Simulation summary

With DFT-PBE, we obtain for the (001) surface plane of pyrite-type platinum dibismuthide in Pa-3, cubic (3.4 Å slab) a ⟨d_NN⟩ of 2.683 Å, a distance between the top and bottom atomic planes of the slab of 1.101 Å and a minimum distance between any two atoms of 2.683 Å. Calculations on FeNiGe2 in Pmn21 with DFT-PBEsol (remark: without LO-TO splitting) yield an ω_max(Γ) of 316 1/cm. With PBE+D3(BJ), we obtain for a neutral missing Ag atom in AlAg3 in Pm-3m, cubic (Al-rich environment, 32 atoms per supercell) (remark: doubtful: it includes the strain energy of another functional's geometry) a formation energy of 1.16 eV. Calculations on the (111) surface of CoPd3 in Pm-3m (6.7 Å film) with DFT-PBE yield a surface formation energy of 1.36 J m-2. Calculations on a (110)-oriented film of CoHf (~9 Å thick, outermost Hf replaced by Be) with DFT-PBEsol yield a work function φ of 4.29 eV. Calculations on Sr replacing Ca (5-fold site) in Ca4AlBi in P4mm, tetragonal (on 1 of 16 sublattice sites) with LAK (remark: doubtful) yield a DOS within ~0.4 eV of E_F of 0.584 states/eV per atom. Calculations on a nanosheet of hafnium tritelluride with DFT-PBEsol yield a unit-cell parameter a of 3.804 Å, a lattice parameter b of 5.860 Å and a distance between the outermost atomic planes of 6.721 Å. Calculations on the (11-20) surface plane of millerite (nickel(II) sulfide) (9.4 Å slab) with DFT (LDA) yield a theoretical energy gap of 0.00 eV. As measured, bulk NiS (hexagonal NiAs-type, low-temperature phase, P63/mmc) has a band gap of 0.15 eV (single crystal, optical reflectivity). With PBE+D3(BJ), we obtain for 2H-vanadium disulfide a magnetic moment per atom of 0.27 μ_B/atom. With DFT-PBEsol, we obtain for a neutral missing Cd atom (4-fold site) in CsCd4As3 in R-3m, rhombohedral (32-site supercell) a DOS within ~0.4 eV of E_F of 0.319 states/eV per atom. With SevenNet-0 (machine-learned potential), we obtain for M'-yttrium tantalate a cell volume per atom of 12.7 Å^3/atom. Experimentally, it has a volume of 12.25 Å³/atom (diffraction). With LAK, we obtain for a (010) film of InAl2P3 (about 12 Å thick ({110} on the underlying cubic axes)) an ionization potential (IP) of 5.95 eV. Calculations on ordered Ga0.75Al0.25As in R3m, rhombohedral with DFT (LDA) (remark: doubtful: it includes the strain energy of another functional's geometry) yield an enthalpy of formation of -0.37 eV atom⁻¹. Calculations on BiSbSeTe2 in P2/m, monoclinic with PBE+D3(BJ) yield a bulk modulus B of 39 GPa. Calculations on LaSiGeTaO8 in I-4m2, tetragonal with SevenNet-l3i5+D3(BJ) (machine-learned potential) yield an enthalpy of formation of -2.63 eV atom⁻¹. With DFT (LDA), we obtain for the (0001) surface plane of MoRu3 in P63/mmc, hexagonal (6.4 Å slab) a surface formation energy of 3.04 J m-2. Calculations on the (11-20) surface plane of hexagonal PtSn (4.1 Å slab) with DFT-r2SCAN yield a DOS within ~0.2 eV of E_F of 0.512 states/eV per atom. With DFT-PBEsol, we obtain for a neutral missing Pb atom in Li2MgPb in Fm-3m, cubic (32-site supercell) (remark: doubtful) a DOS within ~0.4 eV of E_F of 0.258 states/eV per atom. Calculations on P replacing O in rutile germanium dioxide in P42/mnm, tetragonal (on 1 of 16 sublattice sites) with r²SCAN0 (remark: doubtful) yield a theoretical largest gap near E_F of 2.360 eV. Measurements on undoped GeO2 (rutile, P42/mnm) find an optical gap of 5.35 eV (direct-allowed transition). Calculations on ordered In0.8Al0.2Sb in Cm, monoclinic with DFT-PBE yield a cell volume per atom of 35.3 Å^3/atom. Calculations on the (10-10) surface plane of stumpflite (PtSb) (14.6 Å slab) with DFT-PBE yield a work function φ of 4.49 eV. Calculations on ordered Hf0.5Zr0.25Ti0.25O2 in Pm, monoclinic with DFT-PBE yield a unit-cell parameter a of 6.369 Å, a lattice parameter b of 3.971 Å and a unit cell dimension c of 9.516 Å. Calculations on the (110) surface plane of TiPtSi in F-43m, cubic (4.2 Å slab) with DFT-PBE yield a surface formation energy of 1.96 J m-2. Calculations on a neutral missing Pt atom in isoferroplatinum (Pt3Fe) (32-site supercell) with revPBE yield a DOS within ~0.4 eV of E_F of 0.940 states/eV per atom, a spin polarization P close to the Fermi level of -30.18 %, a total spin magnetic moment of the cell of 33.7 μ_B and a largest local spin magnetic moment μ_spin of 3.334 μ_B.